Calculated properties

GGA-PBEsol gives Co3ZnH (P4/mmm) a magnetic moment of 0.00 μB per atom.
r²SCAN+U gives CrVF₆ (R-3) a mass density of 3.75 g/cm^3 and a decomposition energy ΔE_d (compound minus competing phases) of -2 meV atom⁻¹.
r²SCAN gives ScAl₂BC (P6₃/mmc) a heat of formation of -0.35 eV per atom.
r²SCAN+rVV10 gives LiMg(CN₂)(N₃) (P2/m) a mass density of 2.21 g/cm^3, a decomposition energy ΔE_d (compound minus competing phases) of 82 meV atom⁻¹ and an E_coh of 4.87 eV per atom.
r²SCAN+rVV10 gives HgPt2Se3 (P-3m1) a mean atomic volume of 21.0 Å³/atom. Experimentally, HgPt2Se3 (C2/m) has a volume of 23.82 Å³/atom (diffraction).
HSE gives ordered BaZr₀.₇₅Ti₀.₂₅O₃ (Amm2) a mean atomic volume of 14.4 Å³/atom.
r²SCAN gives lanthanum sulfide iodide (Pbca) a mean atomic volume of 32.5 Å³/atom.
r²SCAN+U+rVV10 predicts that MnFeO₂ (P-3m1) has a magnetic moment of 0.00 μB per atom.
r²SCAN predicts that VMo₃ (R-3m) (no spin) has a heat of formation of -0.10 eV per atom.
PBE0 gives potassium fluoroformate (Pnma) a heat of formation of -1.91 eV per atom.
r²SCAN gives BiF3 (P63/m) a G of 24 GPa and a Young's modulus E of 63 GPa.
PBE linear response predicts that Fe₄BeP (I422) (transition: Curie) has a Curie-Weiss temperature from linear response of 1422 K and a width of the magnon spectrum calculated by linear response of 582 meV.
r²SCAN+U gives Sr₂Co₂O₅ (Amm2) a calculated E_g (direct) of 0.65 eV.
r²SCAN predicts that MgAsN (Pnma) has a calculated energy gap of 1.21 eV.
r²SCAN gives Th₂Ni₃S₂ (Cmcm) a mass density of 8.89 g/cm^3, a decomposition energy ΔE_d (compound minus competing phases) of 258 meV atom⁻¹, an E_coh of 5.54 eV per atom and an electronic DOS g(E_F) of 0.48 per eV per atom.
r²SCAN gives Li₃CuO₂ (P4₂/mnm) a magnetic moment of 0.00 μB per atom.